Computed values

## 1T-PtS2, under 4.5 GPa
r2SCAN+D3(BJ) results
average volume per atom: 17 Å3/atom
measured: PtS2 (P-3m1) at ambient pressure: volume 18.26 Å³/atom (diffraction)

## GeHfO4 in C222_1, No. 20
PBEsol results
average volume per atom: 25 Å3/atom
measured: GeHfO4 (I41/a): volume 10.34 Å³/atom (diffraction)

## VWRhPd in Pmmm
LDA results
average volume per atom: 14 Å3/atom

## InGa2 in R-3m
HSE12s results
average volume per atom: 23 Å3/atom